Calculated properties

With DFT (r2SCAN), we obtain for polar orthorhombic zirconium(IV) oxide a calculated smallest direct gap of 4.498 eV. As measured, ZrO2 (monoclinic, P21/c) has a smallest direct gap of 5.3 eV (electron energy loss spectroscopy).
With LDA (VWN), we obtain for ZrS2 (space group P42/nmc) a calculated smallest direct gap of 0.752 eV.
Calculations on an ultrathin sheet of WMoSe<sub>4</sub> (uniaxial strain ε<sub>yy</sub> = -0.75%, y in-plane and ⊥ shortest lattice vector) with GFN1-xTB (tight binding) yield a calculated smallest direct gap of 1.682 eV.
With HSE06@PBE, we obtain for aluminium nitride (space group Fm-3m) ((111)-plane biaxial strain: -1%) a calculated smallest direct gap of 7.350 eV. Experimentally, AlN (F-43m) has a smallest direct gap of 5.93 eV (film, spectroscopic ellipsometry).
Calculations on Hf3ZrO8 (space group P-42m) (+2.4% biaxial strain in the (001) plane) with HSE06@PBE yield a calculated smallest direct gap of 6.012 eV.
With DFT-PBEsol, we obtain for ilmenite-type zinc tin trioxide (space group R-3) a calculated smallest direct gap of 1.464 eV. In experiments on it, the band gap is 3.7 eV (powder, optical absorption).
Calculations on SnGe<sub>2</sub>SiO<sub>8</sub> (space group Cmmm) (-1.5% strain along [100], no Poisson relaxation) with DFT-PBEsol yield a calculated smallest direct gap of 1.934 eV.
With LAK, we obtain for InGaS3 (space group Cm) a calculated smallest direct gap of 2.268 eV. As measured, InGaS3 (P61) has a band gap of 2.73 eV (imaging spectroscopic ellipsometry).
Calculations on SiCO4 (space group C2) with PBE0@PBE yield a calculated smallest direct gap of 7.842 eV.
With PBE0, we obtain for Ga<sub>4</sub>N<sub>3</sub>P (space group P-43m) (constrained to the Al<sub>4</sub>N<sub>3</sub>P lattice) a calculated smallest direct gap of 1.492 eV.
With PBE0@PBE, we obtain for CaZnO<sub>2</sub> (space group P-4m2) a calculated smallest direct gap of 4.245 eV.
With DFT-PBEsol, we obtain for PbHfO2S (space group P4/mmm) (at 7.5 GPa) a calculated smallest direct gap of 1.269 eV.
Calculations on HfZrO4 (space group Cmmm) (+2% uniaxial strain along [001]) with GW (G0W0@PBEsol) yield a calculated smallest direct gap of 5.236 eV.
With DFT (LDA), we obtain for TiSiC<sub>2</sub> (space group P3m1) ((0001)-plane biaxial strain: +2%) a calculated smallest direct gap of 1.114 eV.
With HSE06@PBE, we obtain for beta-strontium dibromide (space group Fm-3m) a calculated smallest direct gap of 5.611 eV.
Calculations on indium(II) selenide (space group Pnnm) with HSE06+D3(BJ) yield a calculated smallest direct gap of 1.719 eV. When InSe (layered) is measured, the smallest direct gap is 1.42 eV (optical).